First-principles data

compound, symmetry, method, computed band gap [eV], experimental value
Bi2MoO6, Pca21, r2SCAN+rVV10, 2.30, "band gap 2.74 eV (orthorhombic, powder, UV-vis diffuse reflectance)"
alpha-potassium bifluoride, I4/mcm, hybrid DFT (HSE06), 9.40, -